Task: estimate the r²SCAN+rVV10 result for Ti₂PoO₆ (space group No. 162).
Answer: mean atomic volume 12 Å³ per atom

Q: What does r²SCAN give for ZrPI (space group R-3m)?
A: The m*_DOS,e is 3.04 m₀, the electron effective mass along the lightest direction (r2SCAN) is 0.76 m₀, the energy of the next band above the CBM at the same k-point, relative to the CBM is 0.00 eV, the hole density-of-states effective mass is 0.51 m₀, the minimum eigenvalue of the hole effective-mass tensor is 0.51 m₀ and the maximum eigenvalue of the hole effective-mass tensor is 0.71 m₀.

Task: estimate the r²SCAN result for Ra₂MgF₆ (space group No. 164).
Answer: static dielectric constant 12

Task: estimate the r²SCAN result for LiAgBr₂ (space group No. 115).
Answer: formation enthalpy -1.1 eV/atom

Task: estimate the HSE result for Li5Ca9(BO3)7F2 (space group P1).
Answer: calculated Eg (direct) 6.02 eV

Q: What does r²SCAN+D4, averaged at 300 K give for IrTe₆I₃ (space group No. 167)?
A: The direction-averaged hole mass is 0.48 m₀.

Task: estimate the r²SCAN result for Li₂PtP (space group No. 187).
Answer: mean atomic volume 15 Å³ per atom

Task: estimate the r²SCAN+rVV10 result for defect chalcopyrite ZnGa2Se4 (space group I-4).
Answer: mean atomic volume 24 Å³ per atom

Task: estimate the r²SCAN+D4 result for BiGaS2 (space group Fd-3m).
Answer: calculated energy band gap 0.0 eV

Task: estimate the r²SCAN result for CaY₄Ge₃ (space group No. 162).
Answer: transport spin polarization (negative if minority spins dominate) 0.0 %, ħω_p (minimum over directions) 0.57 eV, largest principal plasma frequency 0.61 eV, resistivity–MFP product 253.4 10⁻¹⁶ Ω m², ρλ along the best axis 243.2 10⁻¹⁶ Ω m² and (ρλ)_max (worst axis) 276.6 10⁻¹⁶ Ω m²

Task: estimate the r²SCAN+rVV10 result for PbGe₂S₄ (space group No. 40).
Answer: static dielectric constant 26

Q: What does r²SCAN+rVV10 give for Th(CN₂)₂ (space group No. 140)?
A: The density ρ is 5.75 g/cm^3 and the cohesive energy is 6.64 eV/atom.

Task: estimate the r²SCAN result for Ra₂BeF₆ (space group No. 225).
Answer: static dielectric constant 12

Task: estimate the the Bethe-Salpeter equation (on r²SCAN's bands) result for cubic perovskite cesium magnesium fluoride (gap: G0W0).
Answer: BSE binding energy of the lowest singlet exciton 1.142 eV, splitting between the lowest singlet and the lowest bright exciton 0.000 meV, first bright exciton's total oscillator strength 15.85 per nm³, oscillator strength of the first bright exciton along its strongest polarization direction 15.8 per nm³ and energy of the lowest singlet exciton relative to the lowest triplet 252.6 meV

Q: What does PBEsol against the same mixture give for DyPd₂Bi (space group No. 225) (compare: mixture)?
A: The PBEsol decomposition energy ΔE_decomp (compound minus competing-phase mixture) is 83 meV/atom.

Task: estimate the G0W0 with spin-orbit coupling result for hexagonal GST-225 (space group No. 164).
Answer: calculated energy band gap 0.4 eV
When Ge2Sb2Te5 (P-3m1) is measured, the optical gap is 0.5 eV (hexagonal).

Q: What does GGA-PBE give for Th₃In₅ (space group No. 63)?
A: The mean atomic volume is 28 Å³ per atom.

Q: What does r²SCAN, harmonic give for apatite-type barium chloroarsenate?
A: The barium mean force constant ⟨F⟩ calculated with r2SCAN is 96 N/m.

Task: estimate the HSE result for BaTi2O5 (space group C2/m).
Answer: calculated Eg (direct) 3.93 eV

Task: estimate the r²SCAN+rVV10 result for CaCl₂ (calcium chloride) (space group No. 29).
Answer: formation enthalpy -2.8 eV/atom
In experiments on CaCl2 (Pnnm), the formation enthalpy is -190 kcal/mol, or -2.746 eV/atom.

Q: What does HSE give for GeSF2 (space group I-4m2)?
A: The calculated Eg (direct) is 1.85 eV.

Task: estimate the r²SCAN result for Mg₂Pd (space group No. 189).
Answer: density ρ 4.80 g/cm^3, energy relative to the most stable decomposition products 48 meV/atom, cohesive energy 2.99 eV/atom and density of states at the Fermi level 0.33 per eV per atom

Task: estimate the r²SCAN result for ScAuBe (space group No. 189).
Answer: total magnetic moment per atom 0.0 Bohr magnetons per atom

Task: estimate the r²SCAN result for LiSrPd (space group No. 129).
Answer: mean atomic volume 24 Å³ per atom

Task: estimate the r²SCAN result for Li3PdO2F (space group Pmmm) (temperature: 300).
Answer: highest principal lattice thermal conductivity (LTC) at 300 K from an r2SCAN phonon BTE calculation 9.33 W/m·K, isotropic average of the lattice thermal conductivity tensor at 300 K without isotopic disorder (phonon Boltzmann equation, r2SCAN meta-GGA) 6.55 W/m·K, τ_4ph⁻¹/τ_tot⁻¹ for heat-carrying modes (r2SCAN-BTE, T = 300 K) 23 % and thermal-conductivity-weighted median phonon mean free path at 300 K from r2SCAN BTE calculations 16.9 nm

Q: What does r²SCAN+rVV10 give for KSb3O4Cl2 (space group Amm2)?
A: The formation enthalpy is -1.6 eV/atom.

Task: estimate the r²SCAN result for NiAuSn₂ (space group No. 164).
Answer: total magnetic moment per atom 0.0 Bohr magnetons per atom

Task: estimate the r²SCAN+rVV10 result for SrBe(CO₃)₂ (space group No. 5).
Answer: mean atomic volume 11 Å³ per atom

Task: estimate the r²SCAN+rVV10 result for cristobalite-type BPO4 (space group I-4).
Answer: density ρ 2.85 g/cm^3, energy relative to the most stable decomposition products -182 meV/atom and cohesive energy 6.06 eV/atom
Measurements on it find a density of 2.802 g/cm³ (high-cristobalite type, X-ray density).

Task: estimate the r²SCAN result for Co2GeSi (space group P21).
Answer: electron velocity at the Fermi level 1.45 10⁵ m/s

Q: What does a learned potential, on a structure that the potential relaxed and DFT didn't give for KSi₂BO₆ (space group No. 4)?
A: The volume after relaxation with a machine-learning interatomic potential instead of DFT is 13.50 Å³ per atom, the energy of formation ΔEf from a machine-learned interatomic potential at the geometry optimized with that potential rather than DFT is -2.949 eV/atom and the ML-potential decomposition energy (negative if stable, structure relaxed by the potential and not by DFT) is 50 meV/atom.
Experiment gives KSi2BO6 (P212121) a volume of 12.23 Å³/atom (diffraction).

Task: estimate the r²SCAN+D4 result for PtBr₂ (platinum dibromide) (space group No. 58).
Answer: effective mass of electrons 0.68 m₀